First-principles data

At the GGA-PBEsol level, K2CaH4 (I4/mmm) shows an average volume per atom of 18.9 Å3/atom.
At the r²SCAN level, Ni9Nb4Ti2 (P-1) shows an average volume per atom of 13.1 Å3/atom.
At the vdW-DF-cx level, HfAgZn2 (Fm-3m) shows an average volume per atom of 16.0 Å3/atom.
At the r²SCAN level, In4Ga2Sb3As3 (P-4m2) shows an average volume per atom of 29.7 Å3/atom.
According to r²SCAN, Sc2Se3 (Fddd) has an average volume per atom of 24.3 Å3/atom.
At the MACE-MPA-0 (machine-learned potential) level, RuCr4 (I4/m) shows an average volume per atom of 12.2 Å3/atom.
At the SevenNet-l3i5 (machine-learned potential) level, Cu2Gd (Imma) (+1.5% biaxial strain parallel to (001)) shows an average volume per atom of 18.6 Å3/atom.
At the TM level, Ga7Pd3 (Im-3m) shows an average volume per atom of 16.6 Å3/atom.
At the MACE-MPA-0 (machine-learned potential) level, Ca2PdAu3In2 (P3m1) (-1% biaxial strain in the (0001) plane) shows an average volume per atom of 22.3 Å3/atom.
At the r²SCAN level, IrTiHf2O8 (C2/m) (-3% biaxial strain parallel to (001)) shows an average volume per atom of 11.3 Å3/atom.
According to r2SCAN+D3(BJ), C6H8O4 (P1) (at 1 GPa) has an average volume per atom of 8.2 Å3/atom. Experimentally, C6H8O4 (P1) at ambient pressure has a volume of 9.21 Å³/atom (293 K, diffraction).
According to r2SCAN+D3(BJ), C7H9NO2S (P1) (-0.75% biaxial strain parallel to (100)) has an average volume per atom of 9.4 Å3/atom. In experiments on unstrained C7H9NO2S (P1), the volume is 10.14 Å³/atom (295 K, diffraction).